First-principles data

Compound  Space group  System  Theory  Remark  Volume [Å³/atom]  measured
rock-salt vanadium(IV) carbide  Fm-3m, #225  -1% biaxial strain in the (001) plane  SCAN  -  8.8  unstrained VC (Fm-3m): volume = 9.14 Å³/atom (diffraction)
HfNb2V3N6  P3m1, #156  +2% uniaxial strain along [11-20]  PBE  -  10.0  -
ordered Ta0.5Nb0.5P  Imm2, #44  +0.8% biaxial strain in the (001) plane  PBE  -  16.1  -
NaTi2CAs  P4mm, #99  -  RPBE  -  20.4  -
In4ScSbAs5N  P3m1, #156  -  r2SCAN  -  27.2  -
Pb2ZrSnO6  P4mm, #99  -3.6% uniaxial strain along [001]  PBEsol  -  13.8  -
CSi2  P-3m1  -  PBEsol  -  15.0  -
Ga2AlN3  Cm, #8  -1.5% uniaxial strain along [100]  PBEsol  -  11.0  -
TaW  Cmme, #67  -0.5% biaxial strain in the (100) plane  EAM (force field)  -  16.7  -
CaMn2Ta2O9  Cmc21  -  PBE+U  -  12.9  -
rock-salt zinc telluride  Fm-3m, #225  -  LDA  -  22.3  ZnTe (F-43m): volume = 28.22 Å³/atom (diffraction)
AgNiPCl  R3m, #160  -  LDA  -  15.8  -
ordered Cd0.5Zn0.5Ga2O4  F-43m, #216  -  optB88-vdW  -  11.4  -
Ga3Al3NSb5  P3m1  -  LDA  -  25.4  -
α-titanium  -  +0.8% biaxial strain in the (0001) plane  PBE  -  17.5  unstrained Ti (P63/mmc): volume = 17.64 Å³/atom (diffraction)
CuAu-ordered Ga2AsSb  P-4m2  -  CHGNet 0.3.0+D3(BJ) (machine-learned potential)  -  25.2  -
Al3PAs2  Imm2  -1% uniaxial strain along [010]  LDA  -  21.4  -
Sn2CGe  P3m1, #156  +2% uniaxial strain along [0001]  PET-OMat-S (machine-learned potential)  -  22.9  -
MoCuCo2  P4/mmm  -  SevenNet-0 (machine-learned potential)  doubtful: it relaxed to a cell whose proportions differ from the given one's by over 8%  12.2  -
WP2  Cmc21  -2% uniaxial strain along [010]  PBE  -  14.8  unstrained WP2 (Cmc21): volume = 14.64 Å³/atom (diffraction)
TiTaSiGe  Pmm2, #25  -1% uniaxial strain along [010]  PBEsol  -  15.4  -
rock-salt scandium(III) nitride  Fm-3m, #225  -2.4% uniaxial strain along [110]  RPBE  -  11.6  unstrained ScN (Fm-3m): volume = 10.94 Å³/atom (diffraction)
2H-LiNbS2  P63/mmc  -  vdW-DF  -  16.7  volume = 15.49 Å³/atom (diffraction)
Mg2TeSe  P-6m2  -  PET-OMat-S (machine-learned potential)  -  23.9  -